{"formula": "ordered In0.5Al0.5P", "sg": "P-4m2", "case": "+0.8% uniaxial strain along [110]", "xc": "DFT-PBEsol", "compression modulus [GPa]": 76}
{"formula": "ScSe2Tl", "sg": "I4/mcm", "xc": "DFT-PBEsol", "remark": "doubtful", "mean clamped-ion dielectric constant": 9.965, "directionally averaged long-wavelength refractive index": 3.157}
{"formula": "AgRh3", "sg": "P4/mmm", "xc": "MACE-MPA-0 (machine-learned potential)", "min. optical phonon freq. at Γ (imag. as negative) [cm^-1]": 84.15}
{"formula": "N2VW", "sg": "P-6m2", "xc": "DFT-PBEsol", "V/N [A^3/atom]": 9.3}
{"formula": "MoTa", "sg": "Pm-3m", "xc": "MACE-MPA-0 (machine-learned potential)", "remark": "without LO-TO splitting", "highest optical phonon frequency at Γ [cm^-1]": 192}
{"formula": "WC-type niobium mononitride", "sg": "P-6m2", "case": "-2% biaxial strain in the (11-20) plane", "xc": "DFT-PBEsol", "calculated band gap [eV]": 0.00, "experiment": "unstrained NbN (Fm-3m): band gap = 0 eV (a metal, no gap)"}
{"formula": "HfSTe", "sg": "F-43m", "xc": "DFT-PBEsol", "compression modulus [GPa]": 40}
{"formula": "C3TaTiW", "sg": "I4mm", "xc": "MS2", "remark": "doubtful: it includes the strain energy of another functional's geometry", "formation energy from the elements [eV/atom]": -0.45}